Relaxed structures from a DFT study of GaAs (F-43m) with P on 1.56% of the As sites (3.4×10²⁰ cm⁻³); periodic array of neutral dopants, at the undoped r2SCAN lattice

They can include metastable forms, forms that only their symmetry keeps from distorting, and reference structures, such as a clean host or a free molecule. Many lattices were held, and may come from another functional.

A doped cell (63 As, 64 Ga and 1 P atoms), relaxed in r2SCAN on the undoped crystal's lattice:
128
Lattice="0 11.336 11.336 11.336 0 11.336 11.336 11.336 0" pbc="T T T"
Ga 2.828 2.835 0.006
Ga 5.668 5.668 0
Ga 8.501 8.508 0.006
Ga 11.337 11.335 0.004
As 1.405 1.418 1.429
As 4.251 4.25 1.418
As 7.086 7.084 1.418
As 9.918 9.931 1.429
Ga 5.667 2.832 2.836
Ga 2.828 5.662 2.833
Ga 8.504 5.668 2.836
Ga 5.674 8.508 2.833
Ga 11.337 8.506 2.833
Ga 14.166 11.335 2.833
Ga 8.539 11.373 2.871
Ga 11.299 14.133 2.871
As 4.251 7.085 4.247
As 4.247 1.417 4.251
As 1.405 4.239 4.25
As 7.085 4.251 4.251
As 9.919 7.089 4.251
As 7.097 9.931 4.25
As 12.741 9.931 4.252
P 9.919 12.753 4.251
Ga 11.299 11.373 5.631
Ga 8.539 14.133 5.631
Ga 5.667 0.002 5.666
Ga 8.502 2.834 5.668
Ga 5.668 5.668 5.668
Ga 11.334 5.668 5.666
Ga 2.834 8.502 5.668
Ga 8.501 8.506 5.669
Ga 14.164 8.508 5.669
Ga 5.672 11.335 5.669
Ga 14.166 14.171 5.669
Ga 11.337 17 5.669
As 7.085 1.417 7.085
As 4.25 4.251 7.085
As 9.919 4.251 7.085
As 1.417 7.084 7.085
As 7.085 7.086 7.085
As 12.752 7.084 7.084
As 4.252 9.919 7.085
As 9.92 9.931 7.073
As 15.587 9.92 7.084
As 7.097 12.754 7.073
As 12.741 12.752 7.073
As 9.918 15.575 7.073
Ga 8.504 0.002 8.502
Ga 5.668 2.834 8.502
Ga 11.334 2.832 8.502
Ga 2.834 5.668 8.502
Ga 8.502 5.668 8.502
Ga 14.17 5.668 8.502
Ga 0 8.502 8.502
Ga 5.668 8.502 8.502
Ga 11.337 8.508 8.496
Ga 17.004 8.502 8.502
Ga 2.834 11.336 8.502
Ga 8.501 11.335 8.498
Ga 14.164 11.335 8.496
Ga 5.674 14.171 8.496
Ga 11.337 14.171 8.498
Ga 8.501 16.998 8.496
As 9.919 1.417 9.923
As 12.752 4.25 9.918
As 7.085 4.251 9.92
As 4.251 7.085 9.919
As 9.923 7.085 9.919
As 15.587 7.085 9.919
As 1.417 9.919 9.92
As 7.085 9.919 9.918
As 12.752 9.92 9.919
As 18.422 9.92 9.918
As 15.587 12.749 9.919
As 4.251 12.757 9.919
As 9.919 12.753 9.915
As 7.086 15.586 9.919
As 12.753 15.587 9.918
As 9.915 18.421 9.919
Ga 5.668 5.668 11.336
Ga 11.337 5.662 11.342
Ga 2.834 8.502 11.336
Ga 8.502 8.502 11.336
Ga 14.17 8.502 11.336
Ga 5.668 11.336 11.336
Ga 11.334 11.338 11.335
Ga 17.01 11.335 11.342
Ga 8.504 14.168 11.335
Ga 14.17 14.17 11.336
Ga 19.837 14.171 11.34
Ga 11.336 17.004 11.336
As 9.92 4.239 12.765
As 7.085 7.084 12.753
As 12.752 7.085 12.754
As 4.25 9.919 12.753
As 9.919 9.919 12.753
As 15.586 9.92 12.754
As 7.085 12.753 12.753
As 12.753 12.753 12.753
As 18.433 12.752 12.765
As 9.919 15.587 12.753
As 15.588 15.587 12.753
As 12.753 18.422 12.753
Ga 5.668 8.502 14.17
Ga 11.334 8.501 14.172
Ga 8.502 11.336 14.17
Ga 14.17 11.338 14.172
Ga 11.336 14.17 14.17
Ga 17.008 14.171 14.169
Ga 14.17 17.004 14.17
Ga 19.837 17 14.169
As 9.919 7.081 15.587
As 7.085 9.919 15.587
As 12.753 9.919 15.587
As 9.919 12.753 15.587
As 15.591 12.753 15.587
As 12.753 15.587 15.587
As 18.433 15.575 15.588
As 15.587 18.421 15.591
Ga 8.504 8.501 17.002
Ga 11.336 11.336 17.004
Ga 14.17 14.168 17.002
Ga 17.01 16.998 17.005
As 9.919 9.919 18.421
As 12.753 12.753 18.421
As 15.586 15.586 18.42
As 18.422 18.421 18.42
